First-principles data

crystal & symmetry & system & theory & remark & result & measured \\
\hline
YScSi2O7 & C2/m & C2 order with 67% unlike pairs & PBEsol & doubtful: it includes the strain energy of another functional's geometry & ΔHf -3.30 eV per atom & - \\
Cs1 Na1 Nb2 O6 & P4/mmm & - & r2SCAN0 & - & theoretical band gap Eg 3.58 eV & - \\
Ge1 Hf1 O8 Si2 & P-1 & at a pressure of 12 GPa & PET-OMat-S (machine-learned potential) & - & atomic volume 9.1 Å³/atom & - \\
rhombohedral KNbO3 & R3m & - & PBE & - & atomic volume 13.4 Å³/atom & KNbO3 (P4mm): volume = 12.98 Å³/atom (diffraction) \\
Ba3 Bi3 Sr2 & P-4m2 & - & PBE & - & density 5.771 g/cm^3; nearest-neighbor distance averaged over all atoms 3.596 Å; a 5.034 Å; c-axis length 13.79 Å; avg. 1NN shell distance (Sr site) 3.548 Å & - \\
Mo1 Nb1 S8 W2 & Imm2 & ε_[001] = -3%, uniaxial & PBE+D3(BJ) & - & atomic volume 17.2 Å³/atom & - \\
silver chromium disulfide & R3m & +1.5% uniaxial deformation along [1-100], cell otherwise fixed & PBEsol & - & theoretical band gap Eg 0.54 eV & - \\
Li6 Pb1 Sc1 & R-3m & - & PBEsol & - & mean density of states in a window of roughly ±0.2 eV centred on EF 0.775 states/eV per atom & - \\